With r2SCAN, we obtain for Ti2MnIn in P4/mmm a formation enthalpy of -0.20 eV/atom.

With EAM (force field), we obtain for Co5Pt4Ni in P3m1 a Hill-averaged shear modulus GH of 59.24 GPa, a polycrystalline Young's modulus (Hill) of 162.5 GPa, an elastic stiffness c11 of 295.7 GPa, an elastic stiffness c12 of 191.5 GPa, an elastic stiffness c13 of 156.0 GPa and an elastic stiffness c33 of 296.0 GPa.

With SevenNet-l3i5 (machine-learned potential), we obtain for RbLi3Ta4O12 in Im-3 a Hill-averaged shear modulus GH of 99.25 GPa, a polycrystalline Young's modulus (Hill) of 233.5 GPa, an elastic stiffness c11 of 316.0 GPa, an elastic stiffness c12 of 22.19 GPa, an elastic stiffness c44 of 75.98 GPa and a ν_VRH of 0.176.

With rVV10, we obtain for C3H9IGe in P21/m (with the lattice vectors of C3H9ISn) a theoretical electronic band gap of 3.88 eV.

With PBEsol, we obtain for Ta5NbS8 in Pm (at 3 GPa) a DOS within ~0.4 eV of EF of 0.357 states/eV per atom.

With HSE06, we obtain for MgHgSeTe in P-4m2 a theoretical lowest direct band-gap energy E_dir of 1.273 eV.

Calculations on Tl2LaNaI6 in R3 with PBEsol yield a formation enthalpy of -1.26 eV/atom.

With r2SCAN, we obtain for Fe2NiSe4 in C2/m (remark: doubtful) a smallest first-neighbour distance of iron of 2.451 Å and a largest Fe–ligand distance in the first coordination shell of 3.030 Å.

Calculations on La2Fe3ZnSb4 in P-4m2 with SOGGA yield a magnetic moment of 0.23 Bohr magnetons per atom.

Calculations on GeSc2S4 in C2/m with PET-MAD-S 1.6 (machine-learned potential) yield a formation enthalpy of -1.62 eV/atom.

With HSE06, we obtain for SnSrO3 in Imma ((100)-plane biaxial strain: -2%) an E_onset (α = 10 μm⁻¹) of 5.291 eV, a reflectivity at 589 nm of 9.279 %, a refractive index at a wavelength of 589 nm of 1.876, an optical extinction coefficient at a wavelength of 589 nm of 0.000, a refractive index at a wavelength of 193 nm of 2.076 and an optical extinction coefficient at a wavelength of 193 nm of 0.223.

With r2SCAN, we obtain for CdMnSe2 in Cm a V/N of 27.0 Å^3/atom.

With PBEsol, we obtain for Hg7Se5Te2 in R3m ((0001)-plane biaxial strain: -0.75%) a ΔE vs. the undeformed cell of 0.891 meV atom⁻¹ and a mean in-plane stress (negative in compression) of -0.609 GPa.

With PBEsol+U, we obtain for CaSrTi2O6 in I-42m (at 4 GPa) a theoretical electronic band gap of 2.75 eV.

Calculations on HgCsN3O6 in R3 with PBEsol (remark: doubtful: two programs disagree under PBEsol) yield a theoretical electronic band gap of 1.01 eV.

With SCAN+rVV10, we obtain for WNi2 in C2/m (remark: doubtful: it includes the strain energy of another functional's geometry) a formation enthalpy of 0.06 eV/atom.

With r2SCAN+SOC, we obtain for Pd3V4Ti2 in Fmm2 (+3% shear, axes [010] and [001]) a DOS within ~0.2 eV of EF of 1.266 states/eV per atom.

With LDA, we obtain for MoSnNa2N4 in I-4 a V/N of 14.9 Å^3/atom.

Calculations on TaTi7N4 in P3m1 with mBEEF yield a DOS within ~0.4 eV of EF of 0.644 states/eV per atom.

Calculations on MnTbSb2 in P4/nmm with PBEsol yield a theoretical electronic band gap of 0.00 eV.

Calculations on Ga4Ag3PdSrBa in I212121 (under uniaxial strain of +4.5% in the [001] direction) with r2SCAN yield a lattice parameter a of 6.255 Å, a unit-cell edge length b of 6.365 Å, a c lattice constant of 22.44 Å, a crystal density of 6.943 g/cm3, a mean nearest-neighbor separation of 2.783 Å and a smallest first-neighbour distance of palladium of 2.580 Å.

With r2SCAN, we obtain for Sn3PbTe4 in Pm-3m (at 6 GPa) a theoretical electronic band gap of 0.00 eV.

Calculations on C6H2B2Cl2O4 in P-1 (at 2 GPa) with r2SCAN+D3(BJ)-ATM yield a V/N of 11.4 Å^3/atom. Experimentally, C6H2B2Cl2O4 (P-1) at ambient pressure has a volume of 13.04 Å³/atom (100 K, diffraction).

Calculations on C6H6BFO2 in P21/c (+2% biaxial strain in the (010) plane) with rVV10 yield a V/N of 9.7 Å^3/atom. Experimentally, unstrained C6H6BFO2 (P21/c) has a volume of 9.74 Å³/atom (100 K, diffraction).

With PBEsol, we obtain for CuCoP in F-43m a formation enthalpy of -0.27 eV/atom.

Calculations on W3VSe5Te3 in P3m1 with HSE06 yield a magnetic moment of 0.14 Bohr magnetons per atom.

Calculations on 3R β-CuCNS with SCAN yield a V/N of 16.8 Å^3/atom. In the lab, CuCNS (Pbca) shows a volume of 16.53 Å³/atom (diffraction).

Calculations on HgZnMg2SSe3 in Pm (at 4 gigapascals) with optB88-vdW yield an electron band mass of 0.13 mₑ.

With PBEsol, we obtain for Au6MnTi in P4/mmm a DOS within ~0.2 eV of EF of 0.832 states/eV per atom, a spin polarization near the Fermi level of -7.73 % and a highest spin magnetic moment among all atomic sites of 4.083 μ_B.

With GW (G₀W₀@HSE06), we obtain for SnCdSi2O7 in C2 an E_onset (α = 10 μm⁻¹) of 7.386 eV, a reflectivity at 589 nm of 6.091 %, a refractive index at a wavelength of 589 nm of 1.655, an optical extinction coefficient at a wavelength of 589 nm of 0.000, a refractive index at a wavelength of 193 nm of 1.862 and an optical extinction coefficient at a wavelength of 193 nm of 0.029.

Calculations on TaLaMg2O6 in R-3 with PBEsol yield a V/N of 12.8 Å^3/atom.

Calculations on ScHSSe in Cmc21 ((010)-plane biaxial strain: +3%) with r2SCAN+rVV10 yield a V/N of 22.5 Å^3/atom.